When the S_O defect (site 4 of 8) in Ti4LaCa3O12 (Pm) (1 out of 24) is calculated with DFT (r2SCAN), the lattice parameter a is 5.454 Å, the cell length b is 7.981 Å, the unit-cell edge length c is 5.449 Å, the mean dopant–neighbour distance over the 2 closest atoms is 2.284 Å and the relative change in volume per atom is 3.416 %.

When Sc6SiGe2Br6 (C2/m) is calculated with r²SCAN+D3(BJ), the mean Ge–neighbor distance (6 nearest neighbors) is 2.690 Å and the mean Si–neighbor distance (6 nearest neighbors) is 2.681 Å.

When the Mn_In defect in wolframite-type VInO4 (P2/c) (1 out of 4) is calculated with DFT (LDA), the calculated energy of the lowest unoccupied state relative to the highest occupied state is 0.197 eV.

When Rh2CaGe2 (P4/nmm) is calculated with vdW-DF2, the density of states N(E) averaged over approximately EF ± 0.4 eV is 0.484 states/eV per atom.

When Ba3SiGe2O9 (R-3m) is calculated with SevenNet-0 (machine-learned potential), the bulk modulus is 114 GPa.

When MoNbSe3Te (P-3m1) is calculated with HISS, the density of states N(E) averaged over approximately EF ± 0.4 eV is 0.328 states/eV per atom.

When a (10-10)-oriented surface of Cu6Ba2P3 (P-62m) (slab thickness = 20.0 Å) is calculated with BEEF-vdW (remark: doubtful: the cells may differ in a second way, such as a distortion that only some of them made, so their differences needn't come from the stated change), the density of states N(E) averaged over approximately EF ± 0.2 eV is 0.216 states/eV per atom.

We ran PET-OMat-S (machine-learned potential) on the V_Ti⁰ defect in Ga4Ti2Dy (I4/mmm) (28-atom cell, chemical potentials of the pure elements) and found that its defect formation energy is 2.0 eV.

We ran evGW@r²SCAN on the V_O⁰ defect in CdKCO3F (P-6c2) (42-atom supercell) and found that its calculated largest energy gap near the Fermi level is 5.731 eV and its calculated energy of the lowest unoccupied state relative to the highest occupied state is 5.731 eV. Experiment gives undoped CdKCO3F (P-6m2) an optical gap of 5.46 eV (powder, UV-vis diffuse reflectance).

We ran optPBE-vdW on MnLiKCl6 (P312) and found that its largest atomic spin magnetic moment is 2.835 μ_B.

When a (110)-oriented surface of AlGaInP3 (Cmc21) (slab thickness = 3.9 Å) is calculated with hybrid DFT (HSE06), the calculated min. direct gap is 3.159 eV.

We ran HSE12 on HfIn15Bi16 (I-4m2) and found that its density of states N(E) averaged over approximately EF ± 0.4 eV is 0.273 states/eV per atom.

When a (100)-oriented surface of Ag2SiS3 (Cmc21) (slab thickness = 11.4 Å) is calculated with DFT (r2SCAN), the ionization potential (IP) is 6.0 eV.

We ran WC on Cu9Ag (Pmmm) (remark: doubtful: it includes the strain energy of another functional's geometry) and found that its formation energy per atom is 0.0 eV per atom.

We ran SevenNet-l3i5+D3(BJ) (machine-learned potential) on SnGeSe2S2 (P1) and found that its bulk modulus is 13 GPa.

When the Bi_Sn defect in TiSnO3 (P-1) (1 out of 6) is calculated with DFT (LDA) (remark: doubtful: it includes the strain energy of another functional's geometry), the ΔE_sub is 1.9 eV.